DFT results

Within HSE06@PBE, a 2D form of InGaS2 (space group R3m) (2-layer stack) (remark: doubtful) is found to have a conduction band minimum below the vacuum level of 4.62 eV.
Ga substituting for Cd in Zn2CdSb2P4 (space group P-42m) (1 in 4) was studied in GGA-PBE, where its density of states within about 0.4 eV of the Fermi energy equals 0.237 states/eV per atom.
N_O in argutite (germanium dioxide) (1 in every 16 substituted) was studied in MACE-MPA-0 (machine-learned potential), where its ΔE_sub equals 4.38 eV.
Within GGA-PBEsol, Sb_Se in SnGe2SeTe2 (space group P3m1) (1 in every 4 substituted) is found to have a lattice parameter a of 4.166 Å, a c-axis lattice parameter of 10.50 Å, a mean dopant–neighbour distance over the 6 closest atoms of 2.936 Å and a volume change per atom of -0.115 %.
Cl substituting for S (next to 3 W) in WMoS4 (space group P-6m2) (1 in 16) was studied in r2SCAN+rVV10, where its theoretical largest energy gap near the Fermi level equals 0.668 eV and its theoretical energy separation between the highest filled and lowest empty states equals 0.000 eV. Experiment gives undoped WMoS4 (alloy, P63/mmc) a band gap of 1.4 eV (photoluminescence at ambient conditions).
Within r2SCAN meta-GGA, S_C in TiTaCN (space group R3m) (1 in every 7 substituted) is found to have a ΔE_sub of 1.61 eV.
Within vdW-DF-cx, fcc strontium is found to have a theoretical Eg of 0.00 eV. In the lab, it shows a band gap of 0 eV (a metal, no gap).
Within PBE+D3(BJ), InGaN2 (11-20) (space group P3m1) (5.0 Å slab) (remark: doubtful: it includes the strain energy of another functional's geometry) is found to have a specific surface energy of 1.74 J/m².
Within GGA-PBE, Sc_Zr (next to 3 C and 3 N) in Zr4CN3 (space group R-3m) (1 in every 16 substituted) is found to have a density of states within about 0.4 eV of the Fermi energy of 0.268 states/eV per atom.
GeP (germanium phosphide) (space group C2/m) was studied in HSE06@PBE, where its theoretical minimum direct band gap equals 0.795 eV. In experiments on it, the band gap is 0.9 eV.
Within DFT-LDA, Ga2PAs (11-20) (space group P3m1) (3.9 Å slab) (remark: doubtful: it includes the strain energy of another functional's geometry) is found to have a specific surface energy of 0.72 J/m².
Within GGA-PBE, pyrite-type platinum diantimonide (001) (space group Pa-3) (6.5 Å slab) is found to have an average nearest-neighbor distance ⟨dNN⟩ of 2.624 Å, a height difference between the highest and lowest nuclei in the film of 4.601 Å and a smallest interatomic separation of 2.622 Å.
Within optB86b-vdW, As_Se (site 1 of 6) in HfZrSnSe6 (space group P3m1) (1 in every 24 substituted) (remark: doubtful: the moment doesn't fit the electron count, so bands are partly filled on this k-mesh) is found to have a net spin magnetic moment per cell of 0.889 μ_B and a maximum spin magnetic moment on a single atom of 0.160 μ_B.
Within GGA-PBE, Sc5InN6 (010) (space group Cmmm) (20.5 Å slab) is found to have an average nearest-neighbor distance ⟨dNN⟩ of 2.227 Å, a height difference between the highest and lowest nuclei in the film of 18.44 Å and a smallest interatomic separation of 2.167 Å.
NbOBrI (space group C2) was studied in PBE+D3(BJ), where its mean atomic volume equals 25.1 Å³ per atom.
Within AM05, a thin (010)-oriented layer of TaWMo (ca. 14 Å thick, in the ordered crystal's own setting, outermost Mo sites occupied by Ti) is found to have a work function φ of 4.23 eV.
Within DFT-LDA, B11 TiAg (110) (space group P4/nmm) (4.1 Å slab) is found to have a work function φ of 4.20 eV.
hcp zirconium (10-11) (12.1 Å slab) was studied in GGA-PBEsol, where its specific surface energy equals 1.73 J/m². In the lab, Zr (α (hcp), P63/mmc) shows a mean surface energy of 1.9 J/m².
Within r2SCAN+D4, Cd2SSe (11-20) (space group P3m1) (8.6 Å slab) is found to have a conduction band minimum below the vacuum level of 4.19 eV.
Au substituting for Pd (site 1 of 3) in Pd5Ni (space group P-3m1) (1 in 20) was studied in GGA-PBE, where its lattice parameter a equals 2.774 Å, its c-axis lattice parameter equals 13.36 Å, its mean dopant–neighbour distance over the 12 closest atoms equals 2.805 Å and its volume change per atom equals 0.714 %.
Neutral V_Zn in Mg2CdZnTe4 (space group P3m1) (supercell of 32 atoms) was studied in WC, where its net spin magnetic moment per cell equals 0.000 μ_B and its maximum spin magnetic moment on a single atom equals 0.000 μ_B.
Co_Pt in orthorhombic platinum silicide (space group Pnma) (1 in every 16 substituted) was studied in SCAN (remark: doubtful: it includes the strain energy of another functional's geometry), where its ΔE_sub equals 0.45 eV.
Within RPBE, Co2Ni2SiGe (space group Pm) (remark: doubtful: it includes the strain energy of another functional's geometry) is found to have a formation enthalpy of -0.32 eV per atom.
The (10-10) surface of In3Al3SbP2As3 (space group P31m) (12.4 Å film) was studied in GGA-PBEsol, where its conduction band minimum below the vacuum level equals 4.03 eV.